First-principles data

1. HfMoCN in Pm, +1% biaxial strain in the (001) plane: PET-OMat-S (machine-learned potential) cell volume per atom 12.1 Å3/atom
2. Sb2SeTe2, sheet, -0.5% uniaxial strain along a shortest lattice vector: MACE-MPA-0 (machine-learned potential) lowest zone-center optical phonon frequency (negative if imaginary) 49.56 1/cm
3. Cu2InGaS4 in I-4: HSEsol computed direct band gap 1.634 eV
4. RhCuAl2 in P4mm: BLYP cell volume per atom 14.8 Å3/atom
5. HfTa2C3 in C2/m, +3% uniaxial strain along [010]: PET-OMat-S (machine-learned potential) elastic strain energy 13.50 meV atom⁻¹, tension-positive uniaxial stress 12.38 GPa
6. C15 ScAl2 in Fd-3m: DFT (r2SCAN) density 3.045 g/cm^3, average nearest-neighbour interatomic distance 2.825 Å, lattice parameter along the a axis 7.557 Å, average of the 16 shortest interatomic distances from the Sc site 3.168 Å; vs measured: density = 3.017 g/cm³ (X-ray density), a = 7.579 Å (MgCu2 type)
7. Ca3PbF8 in P4/mmm: PET-MAD-S 1.6 (machine-learned potential) B0 81 GPa
8. MgFeV2O6 in P1: PBE+U cell volume per atom 10.5 Å3/atom
9. Ca2PbZrO6 in Fm-3m: DFT (PBEsol) (remark: doubtful) hole effective mass (harmonic mean over directions) 1.275 mₑ
10. SrPbRu2O6 in I-42m, +1% biaxial strain in the (001) plane: WC density of electronic states g(E) within roughly 0.2 eV on either side of the Fermi level 0.561 states/eV per atom, spin polarization P close to the Fermi level -27.54 %, maximum atom-resolved spin moment 1.131 Bohr magnetons
11. Sn4SSe3 in Pmmm: DFT (PBEsol) density 6.010 g/cm^3, average nearest-neighbour interatomic distance 2.930 Å, lattice parameter along the a axis 4.170 Å, lattice parameter b 5.906 Å, length of lattice vector c 8.344 Å, average of the 6 shortest interatomic distances from the Sn site 2.951 Å
12. Mg6CdZnO8 in C2/m: DFT (PBE) minimum first-shell coordination distance d_min of Zn 2.201 Å, first-shell Zn bond distance (max.) 2.260 Å
13. Zn3S2Se in P3m1: DFT (PBEsol) lowest zone-center optical phonon frequency (negative if imaginary) 52.77 1/cm
14. Nd2Au2GaBi in P-6m2: PET-OMat-S (machine-learned potential) C44 32.97 GPa
15. Hg3SeTe2 in C222_1: WC cell volume per atom 33.6 Å3/atom
16. RuNiSnSi in Pmn2_1, +0.8% biaxial strain in the (100) plane: DFT (PBE) (remark: doubtful) elastic strain energy 0.745 meV atom⁻¹
17. Al5InWO12 in P1: DFT (PBE) cell volume per atom 10.0 Å3/atom
18. 2H-WSSe in P63mc, +2% biaxial strain in the (0001) plane: PET-OMat-S+D3(BJ) (machine-learned potential) (remark: without LO-TO splitting) top zone-centre optical mode 414 1/cm; vs measured: WSSe (P3m1): highest zone-centre phonon = 422 cm⁻¹ (film, 1 layer, 10 K, Raman)
19. Cd4SnS3Te2 in I4mm: TPSS (remark: doubtful: it includes the strain energy of another functional's geometry) ΔHf -0.36 eV/atom
20. Sn4GeS5Se5 in P3m1: PET-OMat-S+D3(BJ) (machine-learned potential) cell volume per atom 23.4 Å3/atom
21. SnGeSi2O8 in Imm2: MACE-MPA-0 (machine-learned potential) B0 230 GPa
22. InSbTe2 in I4/mcm: DFT (PBEsol) cell volume per atom 30.0 Å3/atom
23. In2AlGaO6 in R3: HSE06@PBE computed Eg 3.76 eV
24. Al2NP in P3m1, +2.4% biaxial strain in the (10-10) plane: PET-MAD-S 1.6 (machine-learned potential) lowest zone-center optical phonon frequency (negative if imaginary) 171.8 1/cm